DFT results

Q: What does PBE+D4 give for Al4B4N4AsP3 (P-6m2) (remark: doubtful: the gap is so narrow that the bands may be crossed or inverted)?
A: The calculated band gap is 0.1 eV.

Q: What does PBEsol give for BaPbTi2O6 (Pmm2) (remark: doubtful: it relaxed to a cell whose proportions differ from the given one's by over 8%)?
A: The calculated band gap is 1.9 eV.

Q: What does PBEsol give for Al3GaP4 (P63mc)?
A: The calculated band gap is 1.4 eV.

Task: estimate the HSEsol result for β-tin nitride.
Answer: calculated band gap 1.3 eV
Experimentally, Sn3N4 (Fd-3m) has a band gap of 1.6 eV (powder, soft X-ray absorption and emission spectroscopy).

Q: What does HSE06 give for zinc-blende gallium arsenide (F-43m)?
A: The calculated band gap is 1.0 eV.
When it is measured, the band gap is 1.43 eV (bulk).

Q: What does vdW-DF-cx give for Sr4Zr2SnPbO12 (P4/m)?
A: The calculated band gap is 1.6 eV.

Q: What does HSE06@PBE give for the (11-20) surface of ferroelectric LiNbO3 (R3c) (5.2 Å film)?
A: The calculated band gap is 5.4 eV.
In the lab, bulk LiNbO3 (R3c) shows an optical gap of 3.78 eV.

Task: estimate the PBE0@PBE result for a sheet of Hf3ZrSe8 (C2/m) (2 layers).
Answer: calculated band gap 2.0 eV

Task: estimate the PBE result for the (110) surface of L10 NiPd (film 5.8 angstroms in thickness).
Answer: calculated band gap 0.0 eV

Task: estimate the MS2 result for a free-standing 2D crystal of HfSSe (P2/m) (4 layers thick).
Answer: calculated band gap 0.6 eV

Task: estimate the PBEsol result for the (0001) surface of Ni2Ga3 (P-3m1) (9.9 Å film).
Answer: calculated band gap 0.0 eV

Q: What does r²SCAN give for the (001) surface of Hf2N2O (C2/c) (film 7.2 angstroms in thickness)?
A: The calculated band gap is 3.5 eV.

Q: What does PBEsol give for the (001) surface of AuSn2 (Pbca) (film 11.8 angstroms in thickness)?
A: The calculated band gap is 0.0 eV.
Experimentally, bulk AuSn2 (Pbca) has a band gap of 0 eV (a metal, no gap).

Q: What does PBE0 give for InGaN2 (P-4m2)?
A: The calculated band gap is 1.9 eV.
When In0.5Ga0.5N (alloy, wurtzite, P63mc) is measured, the band gap is 1.75 eV (film, 295 K, optical absorption).

Task: estimate the PBEsol result for the (10-10) surface of niobium carbide (P63/mmc) (film 5.4 angstroms in thickness).
Answer: calculated band gap 0.0 eV
When bulk NbC (NaCl type, Fm-3m) is measured, the band gap is 0 eV (a metal, no gap).

Q: What does PBEsol give for Hf3VO8 (C222)?
A: The calculated band gap is 0.0 eV.

Q: What does HSE06@PBE give for MgZnSi2O6 (Cm)?
A: The calculated band gap is 5.3 eV.

Task: estimate the PBEsol result for the (100) surface of Cr2PAs (Pmn21) (film 4.7 angstroms in thickness) (remark: doubtful).
Answer: calculated band gap 0.0 eV

Q: What does HSE06 give for a free-standing 2D crystal of r-boron nitride (1-layer slab)?
A: The calculated band gap is 5.6 eV.
Experiment gives BN (R3m) an optical gap of 6.15 eV (film, 1 layer, 4 K, deep-UV reflectance contrast).

Task: estimate the r²SCAN result for the (0001) surface of SnO2 (P3221) (8.3 Å film).
Answer: calculated band gap 2.3 eV
Experiment gives SnO2 (P42/mnm) a band gap of 3.5 eV (n-type electrode).

Task: estimate the r²SCAN result for a slab model of the (101) surface of PdZn (thickness of about 9 Å, with substitution of the outermost Zn by Au).
Answer: calculated band gap 0.0 eV

Task: estimate the r²SCAN result for the (010) surface of In3GaAs2Sb2 (Cm) (4.4 Å film).
Answer: calculated band gap 1.5 eV

Q: What does PBE give for the (001) surface of arsenopyrite iron arsenic sulfide (film 5.3 angstroms in thickness) (remark: doubtful)?
A: The calculated band gap is 0.0 eV.
In the lab, bulk FeAsS (P21/c) shows a band gap of 0.78 eV.

Task: estimate the LDA result for the (11-20) surface of Hg2SSe (P3m1) (film 8.5 angstroms in thickness).
Answer: calculated band gap 0.8 eV